Calculated properties

chalcopyrite CuAlTe2(110) surface, 6.5 Å film / PBEsol+D3 / ionization potential 5.13 eV
Cd2SeTe(11-20) surface (space group P3m1), 4.5 Å film / DFT-PBEsol / CBM depth below vacuum 3.61 eV
hcp Cd (space group P63/mmc), (0001) surface, 13.2 Å film / PBEsol+D3(BJ) / electron work function 3.88 eV; vs measured: Cd (A3, P63/mmc): work function = 4.1 eV
CV2(11-20) surface (space group P-3m1), 5.7 Å film / DFT-PBEsol / magnetic moment 0.24 Bohr magnetons per atom
CaH4CdO4 (space group P2/m), free-standing 2D crystal, 3 layers / HSE06@PBE / theoretical band gap Eg 4.33 eV
Al3Sn(100) surface (space group I4/mmm), 10.6 Å film / DFT-PBEsol / DOS near EF (about ±0.2 eV) 0.404 states/eV per atom
GeSiO4 (space group I4_1md) / DFT-PBEsol / average electron effective mass 0.34 m_e
KNaSe (space group F-43m), (110) surface, 12.9 Å film / DFT-PBEsol / ⟨dNN⟩ 3.033 Å / slab thickness between the outermost nuclei 10.83 Å / smallest interatomic separation 2.896 Å
FeNiB2(010) surface (space group Pmc2_1), 7.8 Å film / DFT-PBEsol / surface formation energy 3.11 J m-2
InAl3Ga2As6 (space group P3m1) / DFT-PBEsol (remark: doubtful) / cell parameter along the c axis 20.02 Å
cotunnite (PbCl2) (space group Pnma) / DFT-PBEsol / cell volume per atom 25.5 A^3/atom; vs measured: volume = 25.91 Å³/atom (diffraction)
SiC (space group P-6m2), free-standing 2D crystal, 1 layer / r2SCAN+rVV10 / ionization potential 5.19 eV; vs measured: SiC (phase not stated): ionisation energy = 6.46 eV (p-type; sum of electron affinity and band gap)